DFT results

## Pb2GeSi7 (space group Imm2)
PET-OMat-S (machine-learned potential) results
volume: 24.3 Å³ per atom

## Mg4LaZn3 (space group P4/mmm)
PET-MAD-S 1.6 (machine-learned potential) results
volume: 22.1 Å³ per atom

## wurtzite InP (space group P6₃mc), +0.5% axial strain in the [11̄00] direction
Vashishta (force field) results
volume: 25.9 Å³ per atom
experiment: unstrained InP (F-43m): volume = 25.41 Å³/atom (diffraction)

## tetragonal CoPd₈ (space group I4/mmm)
HISS results
volume: 14.8 Å³ per atom

## tetragonal Zr₃In₂Al (space group P4/mmm)
DFT-PBEsol results
volume: 20.4 Å³ per atom

## rhombohedral Cd₂Sc₃InO₈ (space group R3̄m), biaxial ε∥ = -2.4%, (0001) plane
DFT-r2SCAN results
volume: 12.9 Å³ per atom

## rhombohedral LaAuCuGa (space group R3m)
SG4 results
volume: 20.4 Å³ per atom

## In2Ga3N3Sb2 (space group R3m)
r2SCAN+SOC results
volume: 18.7 Å³ per atom

## trigonal Ge₅Si₂C (space group P3m1)
HISS results
volume: 18.9 Å³ per atom

## Ag
DFT-PBEsol results
volume: 16.7 Å³ per atom
experiment: volume = 17.05 Å³/atom (293 K, diffraction)

## V2CrW3Pt6 (space group C2/m)
DFT-r2SCAN results
remark: not the ground state; doubtful
volume: 14.8 Å³ per atom

## rhombohedral KHF₂ (space group R3̄m)
r2SCAN+D4 results
volume: 16.9 Å³ per atom
experiment: KHF2 (I4/mcm): volume = 13.68 Å³/atom (diffraction)

## perovskite KTaO₃, +1.5% axial strain in the [110] direction
DFT-r2SCAN results
volume: 12.9 Å³ per atom
experiment: unstrained KTaO3 (Pm-3m): volume = 12.69 Å³/atom (298 K, diffraction)

## Hf2Sb (space group Fmmm)
DFT-r2SCAN results
volume: 21.9 Å³ per atom

## orthorhombic NbGa (space group Cmcm)
r2SCAN-L results
volume: 16.6 Å³ per atom

## V2MoO8 (space group Cmm2), -2% uniaxial strain along [001]
CHGNet 0.3.0 (machine-learned potential) results
volume: 13.4 Å³ per atom
experiment: unstrained V2MoO8 (Cmm2): volume = 13.18 Å³/atom (diffraction)

## trigonal In₄NAs₂Sb (space group P3m1)
r2SCAN+SOC results
volume: 26.5 Å³ per atom

## HfTiTa2Ge2 (space group P4mm)
DFT-r2SCAN results
volume: 17.7 Å³ per atom

## tetragonal Cs₂MoOF₅ (space group I4mm)
PET-OMat-S+D3(BJ) (machine-learned potential) results
volume: 21.7 Å³ per atom

## orthorhombic Pb₂SeTe (space group Pmm2), +0.8% axial strain in the [010] direction
GFN1-xTB (tight binding) results
volume: 29.1 Å³ per atom

## monoclinic Ge₃Si (space group C2/m)
DFT-r2SCAN results
volume: 22.0 Å³ per atom

## BaAu2Ga2 (space group I4/mmm), +1.5% uniaxial strain along [001]
vdW-DF-C09 results
volume: 22.9 Å³ per atom

## trigonal BaCa₂Sb₂ (space group P3̄m1)
DFT-HSE06 results
volume: 39.1 Å³ per atom

## tetragonal YZn₂Ge (space group P4/mmm)
DFT-PBEsol results
volume: 18.1 Å³ per atom

## trigonal Rb₂ZrCl₆ (space group P3̄m1)
r2SCAN-L results
volume: 28.0 Å³ per atom
experiment: Rb2ZrCl6 (Fm-3m): volume = 29.29 Å³/atom (diffraction)

## triclinic TaNbP₄ (space group P1)
DFT-PBEsol results
volume: 15.6 Å³ per atom

## orthorhombic Cs₂RbKI₄ (space group Cmmm)
DFT (LDA) results
volume: 46.3 Å³ per atom

## tetragonal K₂CdSnS₄ (space group I4̄), pressurized to 0.5 GPa
DFT-PBEsol results
volume: 27.5 Å³ per atom

## orthorhombic In₂BiSbS₆ (space group Pmn2₁), biaxial ε∥ = +1.5%, (100) plane
DFT-HSE06 results
volume: 25.5 Å³ per atom

## monoclinic CaBiS₂Br (space group C2/m)
DFT-PBEsol results
volume: 26.5 Å³ per atom

## rhombohedral Y₂O₃ (space group R3̄c)
DFT (LDA) results
volume: 13.8 Å³ per atom
experiment: Y2O3 (Ia-3): volume = 14.90 Å³/atom (295 K, diffraction)

## monoclinic La₄S₄TeSe (space group C2/m)
SCAN+rVV10 results
volume: 34.3 Å³ per atom